DFT results

r²SCAN+rVV10 run on monoclinic Rb2TeSe4 (C2/m, no. 12) finished: exothermicity of the O2 uptake reaction = 3.25 eV per molecule, O2 mass uptake (step 1) = 6.5 %
r2SCAN meta-GGA run on rhombohedral Ta3V3IrAu (R3, no. 146) finished: maximum local magnetic moment = 0.68 Bohr magnetons, magnetization = 0.06 T, magnitude of the spin polarisation of the Fermi-level density of states = 19 %, energy of the lowest non-ferromagnetic order relative to the ferromagnetic state = -4.9 meV per magnetic atom
r2SCAN meta-GGA run on InCrSe2 (Fd-3m) finished: maximum local magnetic moment = 3.40 Bohr magnetons, magnetization = 0.00 T, magnitude of the spin polarisation of the Fermi-level density of states = 0.0 %, energy of the lowest non-ferromagnetic order relative to the ferromagnetic state = -28 meV per magnetic atom
r²SCAN+rVV10, fully quasi-harmonic run on ε-FeO(OH) finished: r2SCAN full-QHA average linear CTE at 300 K = 9.8 ppm/K [experimental value: linear thermal expansion coefficient 8.7 10⁻⁶/K (give or take 2.3, at 300 K, by x-ray diffraction under pressure)]